Simulation summary

hybrid DFT (HSE06) gives Mo2O4(P2O7) (space group P21/m) a calculated min. direct gap of 3.84 eV.
DFT (r2SCAN) gives the (010) surface of ThAu (space group Cmcm) a surface formation energy of 1.00 J m-2.
HSE06, with the vacuum from r²SCAN predicts that the (010) surface of LiInF4 (space group Pbcn) (against: InP) has an E_vac − E_VBM (HSE06) of 10.62 eV and a HSE06 electron affinity of 3.98 eV.
DFT (r2SCAN) gives PrCo2As2 (space group I4/mmm) a heat of formation of -0.74 eV/atom.
DFT (r2SCAN) gives K2PbO2 (space group P-1) a net magnetic moment μ of 0.00 μ_B/atom.
VASP (PBEsol) gives BP grown at 1100 °C (anion share 1) with Be at a doping level of 10^19.3 cm⁻³ a log₁₀ of the valence-band hole concentration in cm⁻³ of 19.30, an acceptor binding energy of 0.0710 eV, a log10 of the solubility limit in cm⁻³ of 18.76 and a supersaturation (μ − μ_sat) of 0.214 eV.
hybrid DFT (HSE06) predicts that RbNbB2O6 (space group Cm) has a calculated band gap of 5.74 eV.
the study of a defect (r²SCAN, against HSE06's band edges) gives interstitial hydrogen (H(i)) in delafossite AgRhO2 (space group R-3m) a defect formation enthalpy at mid-gap EF under the growth conditions most favourable to the defect of 2.19 eV and a formation energy of interstitial H⁺ with the Fermi level at the valence band maximum of 0.63 eV.
DFT-PBE gives BaZnSi (space group P63/mmc) a volume of 27.1 Å³ per atom. Experiment gives it a volume of 26.90 Å³/atom (diffraction).
DFT (r2SCAN) predicts that the (001) facet of Ir3In2Ga2 (space group P4/mmm) has an E_vac − EF of 4.75 eV.
DFT-PBEsol gives ErFe2B2 (space group I4/mmm) (remark: 4f moments left out) a largest local moment of 0.68 Bohr magnetons, a magnetization of 0.00 T, a Fermi-level spin polarization magnitude of 0.0 % and a FM stabilisation energy against the most favourable competing order of -5 meV per magnetic atom.
RPBE predicts that Pt/Ir(111) at 50 °C with an interlayer of Ru and +2% strain on the slab has a minimum site-exchange energy with the second layer of 0.89 eV and a CO adsorption energy E_ads of -0.917 eV.
Our DFT code (PBEsol) predicts that Si: silicon with 3 B added and 4 Si removed, in charge state −1, structure 9bd597 has an energy relative to the starting structure of 0.30 eV.
DFT (r2SCAN) predicts that DyScNi4 (space group F-43m) has a ρ of 8.68 g/cc, an E_compound − E_competing phases of 8 meV/atom and a density of states at the Fermi level of 0.49 per eV per atom.
r²SCAN+rVV10 predicts that KAgPtCl6 (space group R3) has a net magnetic moment μ of 0.00 μ_B/atom.
DFT (r2SCAN) predicts that LiCuSb (space group F-43m) has a heat of formation of -0.35 eV/atom.